Ge1 S4 Sb2, two-dimensional crystal | DFT-r2SCAN (remark: doubtful) | electron affinity χ 4.8 eV
Ag1 Cu1 La1 (P-6m2, no. 187) | PET-OMat-S (machine-learned potential) | formation energy per atom -0.2 eV/atom
K2 N2 Te1 Zn3 (P6/mmm, no. 191), external pressure of 1.5 GPa | DFT (LDA) | mean atomic volume 23 Å^3/atom
Mo2 W1 (Fmmm, no. 69), under biaxial strain of -0.75% in the (001) plane | SevenNet-l3i5 (machine-learned potential) (remark: without LO-TO splitting) | maximum zone-center phonon frequency (no LO-TO splitting) 221 cm^-1
PHF2 (P212121), +1% biaxial strain in the (001) plane | rev-vdW-DF2 (remark: doubtful) | electron effective mass m* 1.02 mₑ
CsBiF6 (R-3) | DFT (LDA) | mean atomic volume 16 Å^3/atom; vs observed: volume = 18.78 Å³/atom (diffraction)
Hg1 P1 Se3 (C2/m, no. 12), under biaxial strain of +1% in the (001) plane | PET-MAD-S 1.6+D3(BJ) (machine-learned potential) | mean atomic volume 26 Å^3/atom; vs observed: unstrained Hg1 P1 Se3 (C2/c): volume = 25.06 Å³/atom (diffraction)
Mg1 O6 Zn5 (Cm, no. 8), +2.4% biaxial (001) strain at constant perpendicular cell length | DFT-PBE | average nearest-neighbor distance ⟨d_NN⟩ 2.031 Å | shortest Zn–neighbor distance in the first coordination shell 2.034 Å | longest Zn bond length in the first coordination shell 2.043 Å
Gd1 K1 Na3 Pb6 (P63/mmc, no. 194) | PBE+U | formation energy per atom -0.2 eV/atom
Ni1 Pd1 (Pm-3m, no. 221) | DFT (LDA) (remark: doubtful; without LO-TO splitting) | maximum zone-center phonon frequency (no LO-TO splitting) 240 cm^-1
HfZrO4 (P21/c) | DFT-r2SCAN | structural energy difference relative to the I-4m2 form 10.70 meV per atom
As1 Ga1 In1 Sb1 (Pmm2, no. 25) | DFT-PBEsol | Voigt–Reuss–Hill shear modulus 27.62 GPa | VRH Young's modulus 70.56 GPa | Poisson's ratio (Voigt–Reuss–Hill average) 0.278 | calculated Vickers hardness (empirical relation) 4.170 GPa | longitudinal sound velocity v_l (polycrystalline) 4.012 km/s | transverse acoustic velocity v_T in polycrystalline form 2.226 km/s
Al2 As2 B1 Sb1 (P3m1, no. 156) | DFT-PBEsol | mean atomic volume 22 Å^3/atom
Ti (Fm-3m) | MACE-MPA-0 (machine-learned potential) | mean atomic volume 17 Å^3/atom; vs observed: Ti (P63/mmc): volume = 17.66 Å³/atom (diffraction)
C3 Nb1 Ta1 V1 (P-3m1, no. 164), P-3m1 atomic arrangement with 33% mixed pairs | rSCAN (remark: doubtful: it includes the strain energy of another functional's geometry) | formation energy per atom -0.7 eV/atom
Ga1 In2 P3 (I-4m2, no. 119), under biaxial strain of -3% in the (001) plane | SevenNet-0 (machine-learned potential) | strain energy E_s 13.08 meV per atom | average in-plane stress (tensile positive) -2.881 GPa